| Formula | Space group | System | measured | Method | Remark | Result |
|---|---|---|---|---|---|---|
| orthorhombic Ag3VS2Se2 | Cmm2, orthorhombic | constrained to the Na3VS2Se2 lattice | - | r2SCAN | doubtful | mean electronic relative permittivity 3.708; long-wavelength refractive index (mean over directions) 1.925 |
| rock-salt AgI | - | - | AgI (iodyrite, P63mc): size of the birefringence 0.01 (single crystal, at 589 nm); AgI (phase not stated): refractive index 2.22; AgI (zinc blende, F-43m): electronic permittivity 4.72 | PBEsol | - | mean electronic relative permittivity 8.272; long-wavelength refractive index (mean over directions) 2.876; birefringence (extraordinary less ordinary index) 0.000 |
| cubic MgZrIrGa | F-43m, cubic | - | - | LDA | doubtful | mean electronic relative permittivity 19.82; long-wavelength refractive index (mean over directions) 4.452 |
| cubic BaCaScTaO6 | F-43m, cubic | - | - | r²SCAN+D3(BJ)-ATM | - | mean electronic relative permittivity 4.434; long-wavelength refractive index (mean over directions) 2.106; birefringence (extraordinary less ordinary index) 0.000 |
| orthorhombic Mg3Hf3Ir3In2Ga | Imm2, orthorhombic | - | - | PBEsol | doubtful | mean electronic relative permittivity 19.58; long-wavelength refractive index (mean over directions) 4.425 |
| rhombohedral CaIn2B2O7 | R32, rhombohedral | under 2 GPa | - | LDA | - | mean electronic relative permittivity 2.910; long-wavelength refractive index (mean over directions) 1.706; birefringence (extraordinary less ordinary index) -0.028 |
| orthorhombic Ta2O5 | Cmmm, orthorhombic | - | Ta2O5 (phase not stated): electronic permittivity 4.84 (from refractive index squared), refractive index 2.24 (single crystal, at 514.5 nm) | PBEsol | - | mean electronic relative permittivity 5.412; long-wavelength refractive index (mean over directions) 2.326 |
| monoclinic NaAsS2 | C2/c, monoclinic | - | - | PBEsol | doubtful | mean electronic relative permittivity 7.715; mean lattice thermal conductivity at 300 K 1.539 W/(m K); mean lattice thermal conductivity at 300 K with a single isotope of each element 1.542 W/(m K); long-wavelength refractive index (mean over directions) 2.778 |
| rhombohedral Ba3Cd3SbAs2H3 | R3, rhombohedral | - | - | PBEsol | doubtful | mean electronic relative permittivity 11.71; long-wavelength refractive index (mean over directions) 3.422 |
| CaRhO6Br | P312 | - | - | PBEsol | doubtful | mean electronic relative permittivity 13.80; long-wavelength refractive index (mean over directions) 3.715 |
| rhombohedral MgCdSi2S6 | R3, rhombohedral | - | - | r²SCAN+D3(BJ)-ATM | - | mean electronic relative permittivity 7.053; long-wavelength refractive index (mean over directions) 2.656 |
| orthorhombic ZnCd3Te4 | Pmm2, orthorhombic | - | - | PBEsol | doubtful | mean electronic relative permittivity 9.096; mean lattice thermal conductivity at 300 K 4.788 W/(m K); mean lattice thermal conductivity at 300 K with a single isotope of each element 4.862 W/(m K); long-wavelength refractive index (mean over directions) 3.016 |
| rhombohedral K3RbSeTe | R3m, rhombohedral | - | - | PBEsol | - | mean electronic relative permittivity 3.475; long-wavelength refractive index (mean over directions) 1.864; birefringence (extraordinary less ordinary index) -0.001 |
| triclinic LaTeO3F | P-1, triclinic | - | - | r²SCAN+D4 | - | mean electronic relative permittivity 3.071; long-wavelength refractive index (mean over directions) 1.752 |
| tetragonal GaP | P4_2/mnm, tetragonal | - | GaP (F-43m): electronic permittivity 9.11, refractive index 3.31 (typical value) | r²SCAN+D3(BJ) | - | mean electronic relative permittivity 8.824; long-wavelength refractive index (mean over directions) 2.970 |
| Ba2Al2O5 | I-42m | - | - | PBEsol | - | mean electronic relative permittivity 3.955; long-wavelength refractive index (mean over directions) 1.989; birefringence (extraordinary less ordinary index) 0.001 |